Calculated properties

BaAg2GeSe4 (space group I222), Ga substituting for Ge, 1 in 4; r2SCAN; lattice constant a 7.051 Å; lattice constant b 7.345 Å; lattice constant c 8.276 Å; mean distance from the doped site to its 4 nearest neighbours 2.405 Å; change in volume per atom -1.226 %
Ba3SrTa2O9 (space group P63/m); r2SCAN; lattice constant a 6.091 Å; lattice constant c 15.48 Å; vs measured: a = 6.078, c = 15.336 Å (diffraction)
GaBAs2 (space group No. 122), silicon substitutional on gallium, 1 of 16 replaced; r2SCAN; lattice constant a 5.283 Å; lattice constant c 10.13 Å; mean distance from the doped site to its 4 nearest neighbours 2.401 Å; change in volume per atom -0.320 %
SrZn3Ga2 (space group No. 191); r2SCAN; lattice constant a 5.674 Å; lattice constant c 4.132 Å